When a neutral Sc-site vacancy in AlCu2O4Sc [P-3m1] (32-atom supercell, referenced to the pure elements) is calculated with DFT-LDA (remark: doubtful: it includes the strain energy of another functional's geometry), the formation energy is 11.50 eV.

We ran DFT (PBE) on a (110) film of SrCaPBr (about 9 Å thick (on the ordered crystal's own axes), with Cd for the outermost Ca) and found that its density of states within about 0.2 eV of the Fermi level is 0.332 states/eV per atom.

When Ba substituting for Ac in Ac3In [P6_3/mmc] (substitution level 1/18) is calculated with r2SCAN meta-GGA, the density of states within about 0.4 eV of the Fermi level is 1.056 states/eV per atom.

We ran DFT (PBEsol) on the (110) surface of FeAl [Pm-3m] (8.0 Å film) and found that its density of states within about 0.2 eV of the Fermi level is 0.984 states/eV per atom, its spin polarisation near the Fermi level is -57.43 % and its largest spin moment on one atom is 1.965 μB.

When the (11-20) surface of ordered PbS0.5Se0.5 [R-3m] (8.5 Å slab) is calculated with LAK, the electron affinity is 3.18 eV.

When the (010) surface of NiPt5Si3 [Amm2] (5.6 Å slab) is calculated with DFT (PBEsol), the density of states within about 0.2 eV of the Fermi level is 0.480 states/eV per atom.

When Mo3Nb2 [C2/m] is calculated with PET-MAD-S 1.6 (machine-learned potential), the bulk modulus is 155 GPa.

We ran DFT (PBEsol) on Sc substituting for Ca in CaMgF4 [P4/mmm] (1 in 4) and found that its substitution energy is 1.92 eV.

We ran DFT (PBEsol) on the (010) surface of Sc4AlInN6 [Cmmm] (13.4 Å film) and found that its calculated smallest direct gap is 0.352 eV.

When a neutral Cl-site vacancy in Cl6CoCs2Ni [P-3m1] (cell size N_atoms = 30) is calculated with DFT (PBE), the mean outward shift of the defect site's first shell of neighbours is 0.170 Å and the largest shift of a host atom is 0.212 Å.

When altaite (lead telluride) is calculated with r²SCAN+rVV10, the shear modulus (Hill average) is 27.27 GPa, the Young's modulus (Hill average) is 68.03 GPa, the elastic constant C11 is 124.0 GPa, the elastic constant C12 is 5.30 GPa, the elastic constant C44 is 15.22 GPa and the Poisson's ratio (Hill average) is 0.247. Experimentally, PbTe (Fm-3m) has a shear modulus of 22 GPa (cubic, polycrystal, 293 K), a Young's modulus of 58 GPa, a C11 of 107.95 GPa (single crystal, 303.2 K), a C12 of 7.64 GPa (altaite, 298 K), a C44 of 13.4 GPa (NaCl structure, single crystal, 298 K, ultrasonic) and a Poisson's ratio of 0.26.

When a neutral O-site vacancy in aluminum phosphate (AlPO4) [I-4] ((001)-oriented, in-plane biaxial strain of -1%, supercell size 48 atoms) is calculated with r2SCAN meta-GGA, the calculated widest gap near the Fermi level is 5.817 eV and the calculated gap between filled and empty levels is 5.817 eV. Measurements on undoped AlPO4 (phase not stated) find an optical gap of 8.1 eV.

When Al3Sc4N7 [C2/m] is calculated with DFT (PBE), the mean distance from Al to its 6 nearest neighbours is 2.119 Å.

We ran DFT (PBE) on the (110) surface of beta-Ga2O3 [C2/m] (12.0 Å film) and found that its surface energy is 1.33 J/m2.

When the (11-20) surface of α-NaFeO2-type HfN2Sr (6.6 Å slab) is calculated with HSE06@PBE, the calculated smallest direct gap is 1.900 eV.

When the (001) surface of α-cristobalite silica (5.3 Å slab) is calculated with HSE06@PBE, the calculated smallest direct gap is 5.145 eV. In experiments on bulk SiO2 (P42/mnm), the optical gap is 8.75 eV (single crystal, 290 K, optical absorption threshold).

We ran MACE-MPA-0 (machine-learned potential) on Hf2NbO12Sr4Zr [I4/mmm] and found that its highest zone-centre vibration of the computed cell is 775.8 cm⁻¹.

We ran PET-OMat-S (machine-learned potential) on Cu3AsS4 [Pmn21] and found that its formation energy is -0.21 eV/atom. Measurements on Cu3AsS4 (Pmn21) find a formation enthalpy of -179 kJ/mol (enargite, 298.15 K).

We ran DFT (PBEsol) on the (100) surface of α-gallium (4.5 Å slab) and found that its calculated band gap is 0.00 eV. As measured, bulk Ga (Cmce) has a band gap of 0 eV (a metal, no gap).

When a neutral Sb-on-Co antisite in CoSb3 [Im-3] (32-atom cell, Sb-rich) is calculated with r2SCAN meta-GGA (remark: doubtful), the formation energy is 3.48 eV.

We ran DFT (PBE) on Sb substituting for S in a sheet of hafnium disulfide (HfS2) (doped with 4.17% antimony) (remark: doubtful) and found that its calculated widest gap near the Fermi level is 0.405 eV.

When the (110) surface of δ′-dititanium nitride [I4_1/amd] (5.8 Å slab) is calculated with DFT (PBEsol), the mean distance to the nearest neighbour is 1.968 Å, the distance between the film's outermost nuclei is 4.285 Å and the shortest distance between two atoms is 1.905 Å.

We ran r2SCAN meta-GGA on Cl substituting for Te (next to 3 Ge and 3 Sb) in a sheet of GeSb2SeTe3 (substitution level 1/12) (remark: doubtful) and found that its work function is 4.06 eV.

When alpha-beryllium chloride is calculated with PET-OMAD-S+D3(BJ) (machine-learned potential), the volume is 20.7 Å³/atom. When it is measured, the volume is 22.58 Å³/atom (diffraction).

When a neutral Se antisite on the Te site (next to 1 Ti and 2 Zr) in a sheet of Se2Te2TiZr (cell size N_atoms = 36) is calculated with DFT-LDA, the work function is 5.21 eV.

We ran r2SCAN meta-GGA on the (001) surface of CuO4Sr2 [I4/mmm] (18.3 Å slab) (remark: doubtful) and found that its work function is 3.82 eV.

We ran PET-OMAD-S+D3(BJ) (machine-learned potential) on a neutral Se antisite on the Sn site in S3SeSnTi [P3m1] (24-atom supercell, referenced to the pure elements) and found that its formation energy is 1.86 eV.

We ran PET-OMat-S (machine-learned potential) on the (010) surface of CoFe [P2_1/m] (6.0 Å slab) and found that its surface energy is 2.36 J/m2.

When Heusler AlNi2Ti is calculated with PET-OMat-S (machine-learned potential), the volume is 12.7 Å³/atom.

When a (110) slab of yttrium disilicate (Y2Si2O7) (roughly 11 Å in thickness, outermost O sites occupied by Se) is calculated with LAK, the ionization potential is 6.82 eV.

We ran DFT (PBE) on a neutral S interstitial in rock-salt CdS [Fm-3m] (32-atom cell, S-rich) (remark: doubtful: it includes the strain energy of another functional's geometry) and found that its formation energy is 1.66 eV.

We ran PET-MAD-S 1.6 (machine-learned potential) on C3HfNbTa [Imm2] (remark: without LO-TO splitting) and found that its highest zone-center phonon is 619 cm-1.